HgSe$_2$ (space group #205) | GGA-PBEsol | mass density: 7.902 g/cc | mean nearest-neighbour (NN) spacing: 2.522 Å | a: 6.705 Å | average Hg-site bond length (6 nearest neighbors): 2.839 Å
CuAu-ordered Ga$_{0.5}$Al$_{0.5}$N | GGA-PBE | mass density: 4.618 g/cc | mean nearest-neighbour (NN) spacing: 1.924 Å | a: 3.169 Å | cell length c: 4.465 Å | shortest Ga nearest-neighbor distance: 1.969 Å
InBi (space group R-3m) | GGA-PBE | mass density: 8.889 g/cc | mean nearest-neighbour (NN) spacing: 3.484 Å | a: 3.510 Å | cell length c: 17.01 Å | shortest Bi nearest-neighbor distance: 3.484 Å
sodium hexafluoroantimonate (space group #225), +1.6% uniaxial deformation along [110] | GGA-PBEsol | mass density: 2.860 g/cc | mean nearest-neighbour (NN) spacing: 1.958 Å | smallest first-neighbour distance of fluorine: 1.909 Å | first-shell F bond distance (max.): 1.909 Å | mean ε$_{trans}$: -0.590 %
Zr$_2$SrBaO$_6$ (space group #123) | r²SCAN | mass density: 5.731 g/cc | a: 4.178 Å
VMoSe5 (space group I4mm) | GGA-PBEsol | mass density: 3.685 g/cc | mean nearest-neighbour (NN) spacing: 2.313 Å | a: 6.490 Å | cell length c: 11.59 Å | average Se-site bond length (2 nearest neighbors): 2.357 Å
pyrite-type OsS2 (space group Pa-3) | GGA-PBEsol | mass density: 9.576 g/cc | mean nearest-neighbour (NN) spacing: 2.281 Å | a: 5.609 Å | average S-site bond length (4 nearest neighbors): 2.319 Å [observed: density 9.47 g/cm³ (cubic), a = 5.62 Å (erlichmanite (pyrite type), synthetic)]
Sn$_2$NO (space group #166) | GGA-PBEsol | mass density: 7.382 g/cc | mean nearest-neighbour (NN) spacing: 2.456 Å | a: 3.473 Å | cell length c: 17.28 Å | average Sn-site bond length (6 nearest neighbors): 2.469 Å
Na$_7$Pt$_4$Sb (space group #146) | GGA-PBEsol | mass density: 5.727 g/cc | mean nearest-neighbour (NN) spacing: 2.726 Å | average Na-site bond length (4 nearest neighbors): 2.983 Å
copper cadmium lead sulfide (Cu<sub>2</sub>CdPbS<sub>4</sub>) (space group P4mm) | rev-vdW-DF2 | mass density: 5.585 g/cc | mean nearest-neighbour (NN) spacing: 2.455 Å | a: 4.717 Å | cell length c: 7.684 Å | mean first-shell distance ⟨R⟩ for the S site: 2.450 Å
NbCo (space group P-6m2) | GGA-PBEsol | mass density: 9.105 g/cc | mean nearest-neighbour (NN) spacing: 2.634 Å | a: 2.762 Å | cell length c: 4.192 Å | average Nb-site bond length (6 nearest neighbors): 2.634 Å
ordered Cd$_{0.5}$Zn$_{0.5}$Se (space group #156) | GGA-PBEsol | mass density: 5.522 g/cc | mean nearest-neighbour (NN) spacing: 2.494 Å | a: 4.128 Å | cell length c: 6.840 Å | average Cd-site bond length (4 nearest neighbors): 2.606 Å
L12 PtNi3 (space group Pm-3m) | GGA-PBE | mass density: 12.62 g/cc | mean nearest-neighbour (NN) spacing: 2.584 Å | a: 3.655 Å | average Ni-site bond length (12 nearest neighbors): 2.584 Å [observed: a = 3.646 Å (295 K)]
wurtzite CdTe (space group P63mc) | LDA | mass density: 6.014 g/cc | mean nearest-neighbour (NN) spacing: 2.780 Å | a: 4.534 Å | cell length c: 7.446 Å | average Te-site bond length (4 nearest neighbors): 2.782 Å [observed: density 5.9 g/cm³ (wurtzite, 300 K), a = 4.57, c = 7.47 Å (wurtzite, 298 K)]
HgCd$_2$S$_3$ (space group #156) | GGA-PBE | mass density: 5.495 g/cc | mean nearest-neighbour (NN) spacing: 2.569 Å | a: 4.206 Å | cell length c: 10.29 Å | average S-site bond length (4 nearest neighbors): 2.575 Å
CoIrSi$_2$ (space group #26) | GGA-PBE | mass density: 9.888 g/cc | mean nearest-neighbour (NN) spacing: 2.309 Å | a: 3.025 Å | lattice parameter b: 6.215 Å | cell length c: 5.491 Å | average Co-site bond length (10 nearest neighbors): 2.539 Å
tungsten trisulfide (space group #130) | r²SCAN | mass density: 4.617 g/cc | mean nearest-neighbour (NN) spacing: 2.199 Å | a: 5.814 Å | cell length c: 11.92 Å | mean first-shell distance ⟨R⟩ for the S site: 2.272 Å
Zr$_3$TaSi$_3$Ge (space group #25) | GGA-PBEsol | mass density: 7.353 g/cc | mean nearest-neighbour (NN) spacing: 2.670 Å | a: 3.817 Å | lattice parameter b: 4.769 Å | cell length c: 7.588 Å | average Zr-site bond length (12 nearest neighbors): 2.936 Å
dolomite-type BaB$_2$SnO$_6$ | r²SCAN | mass density: 4.798 g/cc | mean nearest-neighbour (NN) spacing: 1.580 Å | a: 5.048 Å | cell length c: 17.58 Å | average Ba-site bond length (6 nearest neighbors): 2.721 Å
Na$_3$LaBa$_2$O$_6$ (space group #123) | GGA-PBEsol | mass density: 4.495 g/cc | mean nearest-neighbour (NN) spacing: 2.302 Å | a: 4.030 Å | cell length c: 13.16 Å | mean first-shell distance ⟨R⟩ for the Na site: 2.132 Å
Nb$_2$LaKO$_6$ (space group #123) | GGA-PBEsol | mass density: 5.918 g/cc | mean nearest-neighbour (NN) spacing: 2.159 Å | a: 4.024 Å | cell length c: 7.968 Å | average Nb-site bond length (6 nearest neighbors): 2.010 Å
WC-type tungsten mononitride | r²SCAN | mass density: 16.03 g/cc | mean nearest-neighbour (NN) spacing: 2.196 Å | a: 2.857 Å | cell length c: 2.900 Å | shortest W nearest-neighbor distance: 2.196 Å [observed: density 15940 kg/m³, or 15.94 g/cm³ (hexagonal), a = 2.893, c = 2.826 Å (simple hexagonal, 298 K)]
InSc5N6 (space group P-3m1) | LDA | mass density: 5.292 g/cc | mean nearest-neighbour (NN) spacing: 2.220 Å | a: 3.160 Å | cell length c: 15.37 Å | average In-site bond length (6 nearest neighbors): 2.276 Å
GaCuCl$_4$ (space group #10) | r²SCAN+D3(BJ) | mass density: 3.671 g/cc | mean nearest-neighbour (NN) spacing: 2.378 Å | a: 5.724 Å | lattice parameter b: 3.525 Å | cell length c: 6.165 Å | β (conventional cell): 90.02 deg
NbReCo2P2 (space group Pmn21) | GGA-PBE | mass density: 10.30 g/cc | mean nearest-neighbour (NN) spacing: 2.267 Å | a: 3.738 Å | lattice parameter b: 5.834 Å | cell length c: 6.783 Å | mean first-shell distance ⟨R⟩ for the Nb site: 2.438 Å
Ga$_2$AlN$_3$ (space group #42) | r²SCAN+rVV10 | mass density: 4.652 g/cc | mean nearest-neighbour (NN) spacing: 1.818 Å | a: 5.676 Å | lattice parameter b: 9.846 Å | cell length c: 5.325 Å | average Ga-site bond length (3 nearest neighbors): 1.855 Å
Al4Se3S (space group P3m1) | r²SCAN+D3(BJ) | mass density: 3.253 g/cc | mean nearest-neighbour (NN) spacing: 2.407 Å | a: 3.692 Å | cell length c: 16.30 Å | average Al-site bond length (4 nearest neighbors): 2.449 Å
CuAl2-type NiTa$_2$ (space group #140) | GGA-PBEsol | mass density: 15.30 g/cc | mean nearest-neighbour (NN) spacing: 2.543 Å | a: 6.162 Å | cell length c: 4.809 Å | average Ta-site bond length (15 nearest neighbors): 2.966 Å [observed: a = 6.216, c = 4.872 Å (diffraction)]
Co3Cu3Al2 (space group Fmmm) | GGA-PBEsol | mass density: 7.752 g/cc | mean nearest-neighbour (NN) spacing: 2.487 Å | a: 7.019 Å | lattice parameter b: 7.050 Å | cell length c: 7.297 Å | average Cu-site bond length (12 nearest neighbors): 2.518 Å
Al$_4$PAs$_2$Sb (space group #25) | GGA-PBEsol | mass density: 3.595 g/cc | mean nearest-neighbour (NN) spacing: 2.444 Å | a: 4.065 Å | lattice parameter b: 8.149 Å | cell length c: 5.723 Å | average Al-site bond length (4 nearest neighbors): 2.491 Å
beta-cobalt, ferromagnetic (111) sheets with alternating magnetization | GGA-PBEsol | mass density: 9.947 g/cc | mean nearest-neighbour (NN) spacing: 2.405 Å [observed: Co (fcc, Fm-3m): density 8.8 g/cm³ (298 K)]
TaSbO$_5$ (space group #63) | GGA-PBEsol | mass density: 6.609 g/cc | mean nearest-neighbour (NN) spacing: 1.923 Å | a: 3.862 Å | lattice parameter b: 13.02 Å | cell length c: 7.651 Å | average Sb-site bond length (6 nearest neighbors): 1.984 Å